Computed values

- dicopper antimonide (P4/nmm): optB88-vdW formation energy 0.04 eV per atom [expt.: formation enthalpy = -12 kJ/mol (thermochemical compilation)]
- V4CoZn (P4/mmm): r²SCAN formation energy -0.01 eV per atom
- BaMg2InGa (I4mm): r²SCAN formation energy -0.40 eV per atom
- CdAuSn (F-43m): GAM formation energy -0.03 eV per atom
- W2RuNi (P4/mmm): HSE06 formation energy 0.05 eV per atom
- ordered In0.25Ga0.75P0.5As0.5 (Amm2): PBEsol formation energy -0.29 eV per atom
- BaMgSbH (P3m1): optB88-vdW formation energy -0.91 eV per atom
- In3BSbPAs2 (Cm): r²SCAN formation energy -0.02 eV per atom